Calculated properties

gamma-TiAl (P4/mmm), periodic 1/1 multilayer by PBEsol → ab-plane electron-phonon resistivity at 300 K 16.64 micro-ohm cm, mean free path of electrons at 300 K 5.135 nm; vs experiment: TiAl (phase not stated): resistivity = 48.5 μΩ cm (fused sample)
Hf2TiCN2 (P3m1) by PET-OMat-S (machine-learned potential) (remark: without LO-TO splitting) → maximum zone-center phonon frequency (no LO-TO splitting) 616 cm^-1
rocksalt KF, -1.5% equibiaxial strain in (001) by PBEsol → lowest optical phonon frequency at Γ (imaginary shown as negative) 170.1 cm^-1
cubic SrCl2, +1% equibiaxial strain in (001) by LAK → mean atomic volume 29.1 Å³ per atom; vs experiment: unstrained SrCl2 (Fm-3m): volume = 28.23 Å³/atom (diffraction)
wurtzite ZnS (P63mc), +2.25% biaxial strain in the (0001) plane, other dimensions held by HSE06@PBE → calculated bandgap 3.28 eV; vs experiment: unstrained ZnS (2H, P63mc): band gap = 3.91 eV (2 K, gap at Gamma)
ZrVN (P4/nmm) by PET-OMAD-S (machine-learned potential) → elastic modulus C44 106.5 GPa, ν (Hill average) 0.253, longitudinal wave speed cL in a polycrystal 7.326 km/s, aggregate shear-wave velocity VS 4.212 km/s, ΘD (elastic) 600.3 K
InAlO3 (R3m), -1% equibiaxial strain in (0001) by HSE06@PBE → calculated bandgap 4.04 eV
Ru2TiAl (P4/mmm) by PBEsol → mean atomic volume 13.6 Å³ per atom
WAlN2 (P3m1) by PET-OMAD-S (machine-learned potential) → lowest optical phonon frequency at Γ (imaginary shown as negative) 280.4 cm^-1
C (Fd-3m), +1% equibiaxial strain in (001) by PET-OMAD-S+D3(BJ) (machine-learned potential) → strain energy 3.591 meV/atom, average in-plane stress (tensile positive) 10.35 GPa
3C-SiC by revPBE+D3(BJ) → mean atomic volume 10.2 Å³ per atom; vs experiment: volume = 10.35 Å³/atom (diffraction)
ScTaO4 (I-4m2), on the lattice of YTaO4 by PBEsol → mean nearest-neighbour (NN) spacing 2.039 Å, mean Sc-site bond distance (CN = 4) 2.124 Å
PtAu (P4/mmm) by r2SCAN → direction-averaged ρλ 8.101 10⁻¹⁶ Ω m², product of resistivity and electron mean free path in the ab plane 7.363 10⁻¹⁶ Ω m², product of resistivity and electron mean free path along the c direction 10.13 10⁻¹⁶ Ω m², ν (Hill average) 0.425, longitudinal wave speed cL in a polycrystal 3.549 km/s, aggregate shear-wave velocity VS 1.285 km/s
ZrSiS (P4/nmm) by PET-OMAD-S (machine-learned potential) → elastic modulus C44 78.53 GPa, ν (Hill average) 0.234, longitudinal wave speed cL in a polycrystal 6.932 km/s, aggregate shear-wave velocity VS 4.084 km/s, ΘD (elastic) 528.6 K
LiBeSb (P4/nmm) by PBEsol+D3(BJ) → reciprocal of the direction-averaged inverse hole effective mass 0.222 m₀
LiPdAl2 (Fm-3m) by revTPSS → DOS within ~0.2 eV of EF 0.223 states/eV per atom, mean carrier speed at the Fermi energy 10.77 10⁵ m/s